DFT results

## wurtzite lithium bromide, neutral missing Li atom, 36 atoms per supercell
r2SCAN+rVV10 results
calculated width of the largest electronic gap close to EF: 5.461 eV
calculated energy of the lowest unoccupied state relative to the highest occupied state: 0.000 eV
experimental value: undoped LiBr (NaCl structure, Fm-3m): band gap = 7.95 eV

## ordered Hf0.75Zr0.25O2 in P2/m, No. 10, neutral missing Hf atom (site 2 of 2), 24 atoms per supercell
RPBE results
calculated width of the largest electronic gap close to EF: 3.161 eV
calculated energy of the lowest unoccupied state relative to the highest occupied state: 0.000 eV

## Ge11Si3 in Cm
GFN1-xTB (tight binding) results
calculated width of the largest electronic gap close to EF: 0.245 eV
calculated energy of the lowest unoccupied state relative to the highest occupied state: 0.245 eV

## ordered In0.6Al0.4As in R3m, No. 160, Hg atom occupying an In lattice site (site 2 of 3), substituted fraction x = 1/12
HSE06 results
remark: doubtful
calculated width of the largest electronic gap close to EF: 0.681 eV
total spin magnetic moment of the cell: 0.000 Bohr magnetons
largest local magnetic moment (spin contribution): 0.000 Bohr magnetons

## magnesium scandium sulfide in Fd-3m, No. 227, neutral missing Mg atom, 28 atoms per supercell
r2SCAN results
calculated width of the largest electronic gap close to EF: 2.070 eV
calculated energy of the lowest unoccupied state relative to the highest occupied state: 0.000 eV
experimental value: undoped MgSc2S4 (Fd-3m): band gap = 3.0 eV (powder, 300 K, optical)

## SiGe in Cm, neutral Ge-on-Si antisite (next to 3 Ge and 1 Si), under -2% of biaxial strain in the (11-20) plane ({110} on the underlying cubic axes), 32-atom cell
PBE0 results
calculated width of the largest electronic gap close to EF: 1.276 eV
calculated energy of the lowest unoccupied state relative to the highest occupied state: 1.276 eV
experimental value: Si0.5Ge0.5 (alloy, amorphous): optical gap = 1.43 eV (film, hydrogenated a-Si,Ge:H, about 50 at.% Ge, magnetron sputtered, Tauc plot)

## demicheleite-(Br) (bismuth sulfobromide), Se atom occupying a S lattice site, substituted fraction x = 1/8
PBE+D3 results
calculated width of the largest electronic gap close to EF: 1.803 eV
calculated energy of the lowest unoccupied state relative to the highest occupied state: 1.803 eV
experimental value: undoped BiSBr (Pnma): optical gap = 1.96 eV (optical absorption)

## MoSSe in P-6m2, No. 187, neutral missing S atom, 24 atoms per supercell
HSE06 results
calculated width of the largest electronic gap close to EF: 0.453 eV
calculated energy of the lowest unoccupied state relative to the highest occupied state: 0.453 eV
experimental value: MoSSe (P3m1): optical gap = 1.68 eV (film, 1 layer, photoluminescence)

## ordered Ge0.5Si0.5O2 in I-4, No. 82, neutral missing Si atom, 30 atoms per supercell
PBEsol+D3(BJ) results
calculated width of the largest electronic gap close to EF: 3.351 eV
calculated energy of the lowest unoccupied state relative to the highest occupied state: 3.351 eV

## Hf11AlN16 (hafnium aluminum nitride) in P-4m2, No. 115
HSE06 results
remark: doubtful: the moment doesn't fit the electron count, so bands are partly filled on this k-mesh
calculated width of the largest electronic gap close to EF: 1.815 eV
calculated energy of the lowest unoccupied state relative to the highest occupied state: 0.000 eV
largest local magnetic moment (spin contribution): 0.058 Bohr magnetons

## Pb3ZrTi2O9 (lead zirconium titanium oxide) in Pmm2, No. 25
LDA results
calculated width of the largest electronic gap close to EF: 2.005 eV
calculated energy of the lowest unoccupied state relative to the highest occupied state: 2.005 eV

## CaS in R-3m, neutral Ca interstitial, under +1.2% of biaxial strain in the (111) plane, 32-atom cell
r2SCAN results
calculated width of the largest electronic gap close to EF: 2.994 eV
calculated energy of the lowest unoccupied state relative to the highest occupied state: 0.000 eV
experimental value: undoped CaS (NaCl type, Fm-3m): band gap = 4.43 eV (single crystal, 2 K, indirect, X conduction band to Γ valence band)